PbSnO2 (No. 36)
functional: GW (G0W0 from PBE)
computed direct band gap: 1.923 eV

Hf2LaKO6 (No. 123), at a pressure of 3 GPa
functional: HSE06@PBE
computed direct band gap: 5.478 eV

alpha-Si3N4, (0001) plane strained biaxially by -2.25%, remaining dimensions unchanged
functional: HSE
computed direct band gap: 6.477 eV
expt.: unstrained Si3N4 (P31c): optical gap 5.6 eV (powder, diffuse reflectance edge)

AlInO3 (No. 194)
functional: HSE06@PBE
computed direct band gap: 4.331 eV

ordered Hf0.75Zr0.25O2 (No. 111), uniaxial [001] strain of -2%
functional: HSE06@PBE
computed direct band gap: 6.314 eV

wurtzite CdSe (No. 186), optimized starting from the Cmc2_1 phase
functional: r²SCAN
computed direct band gap: 1.088 eV
expt.: band gap 1.7 eV (hexagonal)

Zn2CdPbO4 (P4mm)
functional: HSE
remark: doubtful: the step to a band edge, which was taken from another method's bands, may not hold here
computed direct band gap: 1.942 eV

Sc2S2Se (No. 119), at a pressure of 6 GPa
functional: GW (G0W0 from PBE)
remark: doubtful: the step to a band edge, which was taken from another method's bands, may not hold here
computed direct band gap: 1.277 eV

Si2N2O (No. 36), at a pressure of 16 GPa
functional: GW (G0W0 from PBE)
computed direct band gap: 8.355 eV

ZrHfSc4Ba2O12 (No. 6)
functional: HSE03
computed direct band gap: 5.007 eV

ZrCl4 (No. 13), ε_biax = +1.5% in the (010) plane
functional: HSE06@PBE
computed direct band gap: 5.221 eV

ordered Cd0.5Zn0.5F2 (No. 65), at a pressure of 3 GPa
functional: GGA-PBE
computed direct band gap: 3.078 eV

ZrTiS2Se2 (P3m1), -1.5% biaxial strain in the (0001) plane
functional: HSE
remark: doubtful: the step to a band edge, which was taken from another method's bands, may not hold here
computed direct band gap: 0.731 eV

ordered Ga0.75Al0.25P (No. 25), uniaxial [001] strain of -3%
functional: HSE06@PBE
computed direct band gap: 2.030 eV

Hf2ZrMg3O9 (No. 123)
functional: HSE
computed direct band gap: 2.534 eV

TiO2 (No. 137), in the HfO2 lattice
functional: WC
computed direct band gap: 2.057 eV
expt.: unstrained TiO2 (anatase, I41/amd): smallest direct gap 3.5 eV

ordered Zr0.5Ti0.5O2 (No. 119), under uniaxial strain of +3% in the [001] direction, other dimensions fixed
functional: GGA-PBE
computed direct band gap: 2.452 eV
expt.: unstrained Zr0.5Ti0.5O2 (alloy, Pbcn): band gap 3.65 eV (diffuse reflectance at room temperature)

SnTiSr2O6 (No. 123), in the Ba2TiSnO6 lattice
functional: HSEsol
computed direct band gap: 3.582 eV

Sn3MgO4 (No. 99)
functional: LDA
computed direct band gap: 1.769 eV

AlAgTe2 (No. 122), under uniaxial strain of +3% in the [100] direction, other dimensions fixed
functional: PBE+D3
computed direct band gap: 1.156 eV
expt.: unstrained AlAgTe2 (I-42d): band gap 2.27 eV

GeSb2Se4, sheet
functional: GGA-PBE
remark: doubtful: the gap is so narrow that the bands may be crossed or inverted
computed direct band gap: 0.398 eV

InSb3Se6 (No. 160)
functional: PBE+D3(BJ)
computed direct band gap: 0.211 eV

4H-Ge, under +1.8% shear between [1-100] and [11-20]
functional: r²SCAN
computed direct band gap: 0.176 eV

Ga2BiLaO6 (No. 164)
functional: GGA-PBE
computed direct band gap: 2.672 eV

Ti3PbSr2O9 (No. 123), at a pressure of 4 GPa
functional: HSE
computed direct band gap: 3.376 eV

PtSiCSn (No. 160), at a pressure of 4 GPa
functional: r2SCAN+rVV10
remark: doubtful: the gap is so narrow that the bands may be crossed or inverted
computed direct band gap: 0.077 eV

BiLiO3 (No. 167)
functional: PBE0@PBE
computed direct band gap: 2.386 eV
expt.: BiLiO3 (Pccn): optical gap 1.7 eV (diffuse reflectance)

trirutile-type TiLi2F6, uniaxial [100] strain of -1.5%
functional: r²SCAN
computed direct band gap: 5.114 eV

CsRbSr2I6 (P4/mmm), at 2 GPa
functional: WC
computed direct band gap: 3.908 eV

AlTaO4 (P-4m2)
functional: r²SCAN
computed direct band gap: 3.441 eV

LaYO3 (P3m1), -3.6% biaxial strain in the (11-20) plane
functional: GW (G0W0 from PBE)
computed direct band gap: 5.696 eV

MgGeO2 (No. 99)
functional: HSE06@PBE
computed direct band gap: 2.483 eV